First-principles data

At the LDA level, Al2Si2TeS (P2/m) shows a bulk modulus of 38 GPa. At the PBEsol level, trigonal lithium hexafluorosilicate (P-31m) shows a volume of 9 Å³/atom. At the HSE06 level, rhombohedral Ca2CdSO6 (R-3) shows a formation energy of -1.8 eV/atom. According to r2SCAN, monoclinic Fr6H2BrCl3 (Cm) ((100) in-plane biaxial strain of +1.5%) (remark: without LO-TO splitting) has a highest zone-center phonon of 531 cm-1. According to r2SCAN+rVV10, trigonal W2CrSe4Te2 (P3m1) (-2.4% uniaxial deformation along [0001]) (remark: not the ground state; doubtful) has a calculated band gap of 0.7 eV. According to MACE-MPA-0 (machine-learned potential), orthorhombic Ag2CuIn (Pmm2) (remark: doubtful: it relaxed to a cell whose proportions differ from the given one's by over 8%) has a bulk modulus of 80 GPa. According to HSE06, cubic Ba2AuBi (Fm-3m) has a volume of 37 Å³/atom. According to r2SCAN+rVV10, PdCu4Sb (F-43m) has a density of states within about 0.2 eV of the Fermi level of 0.383 states/eV per atom. At the rev-vdW-DF2 level, tetragonal SrPt2ZnAl (I-4m2) shows a volume of 20 Å³/atom. According to r2SCAN, WNi2Al (P4/mmm) has a density of states within about 0.2 eV of the Fermi level of 0.870 states/eV per atom, a mean Fermi velocity of 3.598 10⁵ m/s, a Drude plasma energy (mean over directions) of 5.927 eV, a Drude plasma energy (in the basal plane) of 6.394 eV, a Drude plasma energy (along c) of 4.861 eV and a resistivity times mean free path, ρλ (mean over directions) of 6.665 10⁻¹⁶ Ω m². According to PBEsol, triclinic SnPbAuI7 (P1) has a lowest optical phonon at the zone centre (negative if imaginary) of 22.73 cm⁻¹. Experimentally, SrCu2O2 (I41/amd) has a band gap of 3.34 eV (polycrystal, spectroscopic ellipsometry). At the optB86b-vdW level, tetragonal SrCu2O2 (I4_1/amd) shows a calculated smallest direct gap of 1.865 eV. At the SevenNet-0 (machine-learned potential) level, hexagonal SrRh3Zn2 (P6/mmm) shows a lowest optical phonon at the zone centre (negative if imaginary) of 15.24 cm⁻¹. According to WC, Au2Cu (P4/nmm) has a volume of 15 Å³/atom. According to PBEsol, orthorhombic Ca2Zn3 (Immm) has a volume of 22 Å³/atom. Experiment gives Ta2Al (P42/mnm) a formation enthalpy of -34.2 kJ/mol, or -0.118 eV/atom (298 K, Knudsen effusion mass spectrometry). At the LDA level, hexagonal Ta2Al (P6_3/mmc) shows a formation energy of -0.1 eV/atom.